Simulation summary

Task: estimate the PET-MAD-S 1.6 (machine-learned potential) result for rhombohedral LiRhSSe [R3m, No. 160].
Answer: formation energy -0.86 eV/atom

Q: What does vdW-DF2 give for trigonal K2PdF6 (potassium hexafluoropalladate(IV)) [P-3m1, No. 164]?
A: The formation energy is -2.39 eV/atom.
Experimentally, it has a formation enthalpy of -2040 kJ/mol (at 298 K, by solution calorimetry).

Q: What does r2SCAN+SOC give for tetragonal BeCdPb2Bi4 [I-4, No. 82] (remark: doubtful: it includes the strain energy of another functional's geometry)?
A: The formation energy is 0.14 eV/atom.

Q: What does PET-OMAD-S (machine-learned potential) give for cubic Ca2PtPd [Fm-3m, No. 225]?
A: The formation energy is -0.71 eV/atom.

Task: estimate the mBEEF result for rhombohedral Ga7P3As2Sb2 [R3m, No. 160] (remark: doubtful: it includes the strain energy of another functional's geometry).
Answer: formation energy -0.31 eV/atom

Task: estimate the r2SCAN result for Al5Ge [Cmmm].
Answer: formation energy 0.10 eV/atom

Q: What does r2SCAN give for triclinic InGaSb2O8 [P-1, No. 2]?
A: The formation energy is -1.74 eV/atom.

Q: What does r2SCAN give for tetragonal Mo5Nb3 [P4/mmm, No. 123]?
A: The formation energy is -0.13 eV/atom.

Q: What does MS1 give for orthorhombic BaSr2S3 [Immm, No. 71]?
A: The formation energy is -2.11 eV/atom.

Q: What does LAK give for monoclinic Mg2AlGeP [P21/m, No. 11] (remark: doubtful: it includes the strain energy of another functional's geometry)?
A: The formation energy is -0.28 eV/atom.

Q: What does PET-MAD-S 1.6 (machine-learned potential) give for tetragonal KCaAs [P4/nmm, No. 129]?
A: The formation energy is -1.05 eV/atom.

Task: estimate the PBEsol result for Ti2Ni3Pd3 [C222] (remark: doubtful: it relaxed to a cell whose proportions differ from the given one's by over 8%).
Answer: formation energy -0.50 eV/atom

Task: estimate the r2SCAN result for LaNiAs [I41md].
Answer: formation energy -1.17 eV/atom

Q: What does PBEsol give for cubic MgRuRhSi [F-43m, No. 216]?
A: The formation energy is -0.61 eV/atom.

Q: What does rSCAN give for tetragonal Mg4TaO5 [I4/m, No. 87] (remark: doubtful: it includes the strain energy of another functional's geometry)?
A: The formation energy is -2.42 eV/atom.

Q: What does r2SCAN give for cubic MgScPdIn [F-43m, No. 216]?
A: The formation energy is -0.59 eV/atom.

Task: estimate the HSE06 result for cubic Ba2MnTeO6 [Fm-3m, No. 225] (remark: not the ground state).
Answer: formation energy -2.17 eV/atom

Task: estimate the WC result for Hf2NbC3 [P-3m1] (remark: doubtful: it includes the strain energy of another functional's geometry).
Answer: formation energy -0.97 eV/atom

Q: What does LDA give for monoclinic Ba2CaGeTe4 [P2/m, No. 10]?
A: The formation energy is -1.26 eV/atom.

Q: What does PET-OMat-S (machine-learned potential) give for tetragonal ScRh2Pt [P4/mmm, No. 123]?
A: The formation energy is -0.77 eV/atom.

Q: What does PBEsol give for tetragonal BaRaTe6 [P-4, No. 81]?
A: The formation energy is -0.89 eV/atom.

Task: estimate the PBEsol result for tetragonal MoCo2Al3 [P4/mmm, No. 123].
Answer: formation energy -0.43 eV/atom

Task: estimate the rev-vdW-DF2 result for cubic Li3N (lithium nitride) [Pm-3m, No. 221].
Answer: formation energy -0.47 eV/atom
As measured, Li3N (P6/mmm) has a formation enthalpy of -164 kJ/mol.

Task: estimate the SevenNet-l3i5+D3(BJ) (machine-learned potential) result for Sc3H2FBr3I3 [Cm].
Answer: formation energy -1.70 eV/atom

Q: What does PBEsol give for tetragonal Ba2SrZn [P4mm, No. 99]?
A: The formation energy is -0.06 eV/atom.

Task: estimate the vdW-DF3-opt2 result for tetragonal InB2AlN4 [I-4, No. 82].
Answer: formation energy -0.77 eV/atom

Task: estimate the rMS-RPBEl result for cubic IrRh7 [Fm-3m, No. 225].
Answer: formation energy -0.01 eV/atom

Task: estimate the HSE06 result for trigonal WZr2S3Se3 [P3m1, No. 156] (remark: doubtful: it includes the strain energy of another functional's geometry).
Answer: formation energy -1.14 eV/atom

Q: What does PET-OMAD-S (machine-learned potential) give for cubic ZrTaNb2 [Fm-3m, No. 225]?
A: The formation energy is 0.07 eV/atom.

Q: What does r2SCAN give for rhombohedral YAsO3 [R3m, No. 160]?
A: The formation energy is -2.59 eV/atom.

Q: What does LDA give for Y2Ta2GeSi [P4mm]?
A: The formation energy is -0.66 eV/atom.

Q: What does rVV10 give for PbSbO2F [P21/m]?
A: The formation energy is -1.72 eV/atom.